Ta5Cr (space group P4/mmm); SevenNet-l3i5 (machine-learned potential); arithmetic mean of the Voigt and Reuss shear moduli: 26.34 GPa; VRH Young's modulus: 75.78 GPa; elastic constant C11: 257.1 GPa; elastic constant C12: 180.2 GPa; elastic constant C13: 178.5 GPa; elastic constant C33: 254.6 GPa
La2Y2O4TeSe (space group Amm2); TM; ΔE_f: -3.1 eV/atom
Sr2PN (space group Cm); r2SCAN; N(E) within ~0.4 eV of E_F: 0.498 states/eV per atom; maximum zone-centre vibrational frequency of the computational cell: 887.2 1/cm
disilver telluride (space group P212121); r2SCAN; mean atomic volume: 23 Å³/atom; vs observed: Ag2Te (P21/c): volume 22.58 Å³/atom (295 K, diffraction)
Si2CGe (space group Fmm2), -1.6% uniaxial strain parallel to [001]; GFN1-xTB (tight binding); mean atomic volume: 18 Å³/atom
TiAlSi (space group P-62m), constrained to the ScAlSi lattice; PBEsol+DMFT; highest long-lived on-site d-electron moment in the paramagnetic (PM) phase: 0.273 Bohr magnetons; maximum equal-time d-shell moment: 1.681 Bohr magnetons; quasi-particle mass in units of the bare band mass: 1.215
WRu3Si4 (space group R3); PBEsol; bulk modulus: 236 GPa
ordered Zr0.5Ti1.5Ge (space group I4mm); PBEsol; elastic constant C33: 282.9 GPa; elastic constant C44: 78.53 GPa; VRH Poisson's ratio: 0.300
Hf3PdAg2 (space group P4/mmm); r2SCAN; density ρ: 12.49 g cm⁻³; average nearest-neighbor distance: 2.904 Å; a: 3.459 Å; c-axis length: 9.528 Å; average distance from the Hf site to the atoms in its nearest-neighbour shell: 3.062 Å
Mg3ZnO4 (space group P-6m2), at 3 GPa; PET-MAD-S 1.6 (machine-learned potential); mean atomic volume: 11 Å³/atom
Sr2AgAs (space group Fm-3m); MACE-MPA-0 (machine-learned potential); arithmetic mean of the Voigt and Reuss shear moduli: 16.85 GPa; VRH Young's modulus: 42.68 GPa; elastic constant C11: 61.75 GPa; elastic constant C12: 14.77 GPa; elastic constant C44: 13.46 GPa; VRH Poisson's ratio: 0.266
TiNbSb (space group I4mm); r2SCAN+SOC; mean atomic volume: 19 Å³/atom
HfNb2O4 (space group I41/amd), constrained to the HfV2O4 lattice; PBEsol; lowest optical-branch frequency at the BZ center (negative for an imaginary mode): -220.1 1/cm
BaAgP (space group P63/mmc); HSE06; a: 4.505 Å; c-axis length: 8.921 Å; density ρ: 5.849 g cm⁻³; average nearest-neighbor distance: 2.876 Å; vs observed: a = 4.496, c = 8.828 Å (diffraction)
AgCdSeF (space group P4/nmm), constrained to the AgPbSeF lattice; r2SCAN; average nearest-neighbor distance: 2.639 Å; ⟨d_NN⟩ (Cd site, 4-fold coordination): 2.423 Å
Ba4N2FBr (space group R-3m); PBEsol (remark: without LO-TO splitting); maximum zone-center phonon frequency (no LO-TO splitting): 416 1/cm